DFT results

Crystal; Symmetry; Case; experiment; Functional; Result
Fe2 Mg1 Zr2; P4/mbm; -; -; r²SCAN; average volume per atom 18.2 Å3/atom
Al4 Be1 Rh5; P4/mmm; -; -; PBEsol+DMFT at 600 K with a fixed double counting; magnetic-ion contribution to the states at the poorer edge of the DMFT gap (0 if there is no gap or a wide band sets it) 0.00 %
Ge3 Mg5 Sr1; P63/m; -; -; r²SCAN; average volume per atom 22.2 Å3/atom
F6 Mg1 Si1; Pn-3; -; -; r²SCAN; average volume per atom 11.6 Å3/atom
CuTa2Se5; Cmcm; no spin; -; r²SCAN+rVV10; average volume per atom 22.6 Å3/atom
delafossite CuGaO2; R-3m; -; density 6.034 g/cm³ (X-ray); r²SCAN+rVV10; "mass density 6.36 g/cm³; decomposition energy (negative if stable) -10 meV per atom; atomization energy per atom 4.77 eV per atom"
N3 Sr4 Zn1; C2/m; without spin polarization; -; r²SCAN; theoretical band gap E_g 0.00 eV
As1 In3 S6; R-3; -; -; r²SCAN+rVV10; average volume per atom 21.9 Å3/atom
Hf1 Os1; Pm-3m; -; volume 16.99 Å³/atom (diffraction); r²SCAN; average volume per atom 17.1 Å3/atom
K2 Si4 Sr1; P213; -; -; PBEsol-1/2; direct–fundamental bandgap difference ΔE_g (PBEsol-1/2) 0.06 eV
C1 Mn3 Ta3; P4/mmm; -; -; r²SCAN; "shear modulus G 81 GPa; tensile modulus 206 GPa"
Fe8 Nb2 Sc3 Zn2; I-4; (110) slab; -; r²SCAN; surface energy 2.14 J/m²
Ag3 F8; P21/c; -; -; r²SCAN; formation energy per atom -1.24 eV per atom
Li7O3; P2/m; -; -; r²SCAN; formation energy per atom -1.76 eV per atom
Cu1 F8 Ta1; P21/c; -; -; r²SCAN+rVV10; "mass density 5.39 g/cm³; decomposition energy (negative if stable) 19 meV per atom; atomization energy per atom 4.71 eV per atom"
Ni1 S1; Fm-3m; -; Ni1 S1 (R3m): volume 13.96 Å³/atom (diffraction); r²SCAN+rVV10; average volume per atom 13.9 Å3/atom
Ba2 Fe7 Ga1 Mn2 O16; Pc; -; -; r²SCAN+U; "highest magnetic moment on any atom 4.23 μ_B; μ_0M 0.00 T; energy of the lowest non-ferromagnetic order relative to the ferromagnetic state -288 meV per magnetic atom"
Ta3Te5; C2/m; -; -; r²SCAN+rVV10; "mass density 9.53 g/cm³; decomposition energy (negative if stable) 44 meV per atom; atomization energy per atom 5.07 eV per atom; Fermi-level density of states 0.35 per eV per atom"
Cu8 Fe6 O15 Sr2; C2; -; -; r²SCAN+U; formation energy per atom -1.42 eV per atom
S4 Sr1 Y2; C2/m; -; -; diffusion Monte Carlo on cohesion (with LDA's fixed nodes); E_coh (DMC) 5.70 eV per atom
NaYFe2C4; Amm2; -; -; r²SCAN; "highest magnetic moment on any atom 2.16 μ_B; μ_0M 0.48 T; absolute DOS spin polarization at E_F 62 %; energy of the lowest non-ferromagnetic order relative to the ferromagnetic state 6 meV per magnetic atom"
Bi1 S2 Te1; R3m; without spin polarization; -; r²SCAN+rVV10; "mass density 6.11 g/cm³; atomization energy per atom 3.03 eV per atom"
RbBC8; P-62m; -; -; r²SCAN+rVV10; average volume per atom 13.8 Å3/atom
Au1 Se3 V1; Cmcm; -; -; r²SCAN+rVV10; average volume per atom 19.5 Å3/atom
F3 Na1; R-3m; (11-20) slab; -; r²SCAN; surface energy 0.27 J/m²
Cu3NiO5; P-1; -; -; r²SCAN+U; "mass density 5.89 g/cm³; decomposition energy (negative if stable) 76 meV per atom"
MgFe2Se4; P222; -; -; r²SCAN+rVV10; "highest magnetic moment on any atom 3.31 μ_B; μ_0M 0.00 T"
Mg1 O3 Tc1; R3c; -; -; HSE; net spin moment 0.00 μ_B/atom
S2 Si1; P21/c; -; -; vdW-DF-cx; net spin moment 0.00 μ_B/atom
C3 Cr4 Nb2; P-3m1; -; -; r²SCAN; average volume per atom 11.5 Å3/atom
Al1 Bi1 Mo2 Nb4; Pmmm; -; -; r²SCAN; formation energy per atom -0.09 eV per atom
MnInSi; P-1; -; -; r²SCAN; "mass density 6.37 g/cm³; atomization energy per atom 3.58 eV per atom; Fermi-level density of states 0.39 per eV per atom"